Simulation summary

Within r²SCAN, CuIrRhTi (space group F-43m) is found to have a mean atomic volume of 13.7 A^3/atom.
Within MACE-MPA-0 (machine-learned potential), CsKO$_{2}$ (space group C2/c) is found to have a mean atomic volume of 24.6 A^3/atom.
K2RhO2F (space group P-3m1) was studied in optB88-vdW, where its mean atomic volume equals 14.2 A^3/atom.
Sn3Si3GeC3 (space group Cm) was studied in PBEsol, where its mean atomic volume equals 16.8 A^3/atom.
C$_{4}$HfSn$_{2}$Ti (space group P3m1) (biaxially strained by -3% in the (11-20) plane) was studied in PBEsol, where its mean atomic volume equals 14.6 A^3/atom.
Mo$_{3}$SSe$_{4}$Te (space group Cm) was studied in GFN1-xTB (tight binding) (remark: doubtful: it relaxed to a cell whose proportions differ from the given one's by over 8%), where its mean atomic volume equals 19.6 A^3/atom.
Within AM05, dipotassium disulfide (KS) (space group P6$_{3}$/mmc) is found to have a mean atomic volume of 30.6 A^3/atom.
Within PBEsol, Ag$_{4}$Pd$_{4}$Pt (space group I4/mmm) (uniaxially strained by -2% along [001]) is found to have a mean atomic volume of 15.4 A^3/atom.
AsCdSbSn (space group R3m) (uniaxially strained by +3% along [0001]) was studied in PBEsol, where its mean atomic volume equals 31.5 A^3/atom.
Hf2VRu (space group P4/mmm) was studied in LDA (remark: not the ground state; doubtful), where its mean atomic volume equals 16.3 A^3/atom.
CeNiO$_{3}$ (space group R-3c) was studied in PET-OMat-S (machine-learned potential) (remark: not the ground state), where its mean atomic volume equals 11.9 A^3/atom.
Within HISS, K2ThCu2S4 (space group C2/m) (at 4.5 GPa) is found to have a mean atomic volume of 21.4 A^3/atom.
Within PBEsol, Zr3Bi (space group P63/mmc) is found to have a mean atomic volume of 22.2 A^3/atom.
Within PET-OMat-S (machine-learned potential), Bi$_{4}$CsKMg$_{4}$Rb$_{2}$ (space group I4mm) is found to have a mean atomic volume of 37.4 A^3/atom.
Within r²SCAN, Ba$_{5}$Se$_{4}$Te (space group Immm) is found to have a mean atomic volume of 38.2 A^3/atom.
Within PET-OMat-S (machine-learned potential), Mn$_{3}$Pt$_{2}$ (space group P4/mmm) (uniaxially strained by +1% along [100]) (remark: not the ground state) is found to have a mean atomic volume of 14.6 A^3/atom.
Sr2Ge3Al (space group P-6m2) was studied in LDA, where its mean atomic volume equals 24.0 A^3/atom.
Within MACE-MPA-0 (machine-learned potential), copper(II) oxide (CuO) (space group F-43m) (uniaxially strained by -2.4% along [110]) is found to have a mean atomic volume of 11.6 A^3/atom. As measured, unstrained CuO (C2/c) has a volume of 9.85 Å³/atom (diffraction).
CoCu$_{2}$Ni (space group P4/mmm) was studied in PBEsol, where its mean atomic volume equals 10.9 A^3/atom.
Within r²SCAN, TiRh2Li (space group P4/mmm) is found to have a mean atomic volume of 13.4 A^3/atom.
As$_{2}$Ga$_{6}$InP$_{5}$ (space group R3m) (uniaxially strained by -1.5% along [11-20]) was studied in HSE06, where its mean atomic volume equals 21.6 A^3/atom.
NbNi2Si2 (space group I4/mmm) was studied in PET-OMat-S (machine-learned potential), where its mean atomic volume equals 13.0 A^3/atom.
Within Tersoff (force field), orthorhombic tridymite (silicon dioxide) (space group C222$_{1}$) (biaxially strained by -1% in the (001) plane) is found to have a mean atomic volume of 15.5 A^3/atom. Experiment gives unstrained SiO2 (C2221) a volume of 15.08 Å³/atom (diffraction).
O$_{6}$PbPdPt$_{2}$ (space group Cmmm) was studied in PBEsol, where its mean atomic volume equals 12.4 A^3/atom.
Within HISS, Mo$_{2}$PtRh (space group Cmmm) is found to have a mean atomic volume of 14.4 A^3/atom.
Within HSE06, Ca$_{2}$HfP$_{3}$SbZr (space group Pm) (biaxially strained by +1% in the (001) plane) is found to have a mean atomic volume of 23.0 A^3/atom.
CuNiRhSi (space group F-43m) was studied in HSE06, where its mean atomic volume equals 11.7 A^3/atom.
Within r2SCAN+rVV10, CoRh$_{3}$Se$_{8}$ (space group R-3m) is found to have a mean atomic volume of 20.1 A^3/atom.
Bi$_{2}$Ca$_{2}$CsRb (space group P4mm) was studied in r²SCAN, where its mean atomic volume equals 44.4 A^3/atom.
Within optB86b-vdW, Si$_{4}$Ta$_{2}$TiW (space group Pmm2) is found to have a mean atomic volume of 15.4 A^3/atom.
HfN$_{4}$Ta$_{4}$Zr$_{3}$ (space group I4mm) was studied in OFR2, where its mean atomic volume equals 14.2 A^3/atom.
Hg$_{3}$SeTe$_{2}$ (space group I-4m2) (uniaxially strained by -0.75% along [100]) was studied in PET-OMAD-S (machine-learned potential), where its mean atomic volume equals 32.6 A^3/atom.